Computed values

We ran PBE+D3(BJ) on the S(As)[0] defect in Sb2AsS2 [C2/m] (30-atom supercell) and found that its average outward displacement of the defect's nearest neighbors is 0.054 Å and its maximum atomic displacement in the host lattice is 0.115 Å.
We ran r2SCAN meta-GGA on the Si(i)[0] defect in trigonal barium disilicide [P-3m1] (54-atom supercell) and found that its maximum atomic displacement in the host lattice is 0.694 Å.
When the (11-20) surface of Sn2Si3C4Ge [R3m] (6.8 Å film) is calculated with DFT-LDA, the E_vac − EF is 4.75 eV.
When PdNi2Si6 [Fmmm] is calculated with r2SCAN meta-GGA, the cell volume per atom is 14.0 Å³ per atom.
When Zn substituting for Al in TiNbAlC [P-3m1] (25% Zn) is calculated with DFT (PBEsol), the lattice parameter a is 3.067 Å, the unit-cell edge length c is 13.71 Å, the ⟨d⟩ from the doped site to its 12 NNs is 2.953 Å and the relative change in volume per atom is -0.215 %.
We ran r2SCAN meta-GGA on a neutral C vacancy in Ge3Si2C [P3m1] (24-atom cell, from the pure elements) and found that its energy of formation is -1.33 eV.
Experiment gives AlN (F-43m) a smallest direct gap of 5.93 eV (film, spectroscopic ellipsometry). When a (110) slab of aluminum nitride [F-43m] (film thickness 6.2 Å) is calculated with HSE06 hybrid DFT, the computed minimum direct energy gap is 3.886 eV.
When the (11-20) surface of MgSnSb2 [R3m] (4.6 Å film) is calculated with DFT (PBEsol), the average distance from each atom to its closest neighbor is 2.740 Å, the extent of the slab's atomic coordinates along the surface normal is 3.350 Å and the minimum distance between any two atoms is 2.720 Å.